Lattice constant c: theory against experiment

### MgCo6P4 (P-6m2)
| source | value | notes |
|---|---|---|
| experiment | 3.38 Å | diffraction |
| PBEsol | 3.327 Å | calculated |
| PBE | 3.356 Å | calculated |
| r2SCAN | 3.337 Å | calculated |

### rhombohedral NaNbO3 (R3c)
| source | value | notes |
|---|---|---|
| experiment | 13.685 Å | 12 K, neutron powder diffraction |
| PBEsol | 13.7 Å | calculated |
| LDA | 13.58 Å | calculated |
| r2SCAN | 13.76 Å | calculated |
| PBE | 13.9 Å | calculated |

### KAuC2N2 (R-3)
| source | value | notes |
|---|---|---|
| experiment | 26.357 Å | - |
| experiment | 26.36 Å | diffraction |
| PBE | 26.3 Å | calculated |
| r2SCAN | 26.64 Å | calculated |

### TiPtAl (P63/mmc)
| source | value | notes |
|---|---|---|
| experiment | 5.484 Å | single crystal, single-crystal X-ray diffraction |
| r2SCAN | 5.44 Å | calculated |

### K2MgCl4 (I4/mmm)
| source | value | notes |
|---|---|---|
| experiment | 15.58 Å | single crystal, single-crystal X-ray diffraction |
| r2SCAN | 15.6 Å | calculated |
| PBEsol | 15.46 Å | calculated |

### KBe2BO3F2 (R32)
| source | value | notes |
|---|---|---|
| experiment | 18.744 Å | - |
| PBEsol | 18.8 Å | calculated |
| r2SCAN | 18.52 Å | calculated |

### EuRu2As2 (I4/mmm)
| source | value | notes |
|---|---|---|
| experiment | 10.778 Å | polycrystal, powder XRD |
| PBEsol | 10.38 Å | calculated |

### YCo4B4 (P42/nmc)
| source | value | notes |
|---|---|---|
| experiment | 7.015 Å | 298 K |
| PBE | 6.974 Å | calculated |

### Co2B (I4/mcm)
| source | value | notes |
|---|---|---|
| experiment | 4.215 Å | - |
| experiment | 4.212 Å | tetragonal |
| PBE | 4.263 Å | calculated |
| LDA | 4.123 Å | calculated |
| PBE0 | 4.31 Å | calculated |
| PBEsol | 4.185 Å | calculated |
| r2SCAN | 4.26 Å | calculated |

### CeCoGe (P4/nmm)
| source | value | notes |
|---|---|---|
| experiment | 6.865 Å | diffraction |
| PBEsol | 6.563 Å | calculated |

### LuFe4Al8 (I4/mmm)
| source | value | notes |
|---|---|---|
| experiment | 5.044 Å | diffraction |
| experiment | 4.982 Å | CeMn4Al8 type |
| PBEsol | 4.957 Å | calculated |
| r2SCAN | 4.979 Å | calculated |
| PBE | 5.011 Å | calculated |

### Y3NiAl3Ge2 (P-62m)
| source | value | notes |
|---|---|---|
| experiment | 4.157 Å | ordered Fe2P-type variant |
| PBEsol | 4.129 Å | calculated |
| r2SCAN | 4.161 Å | calculated |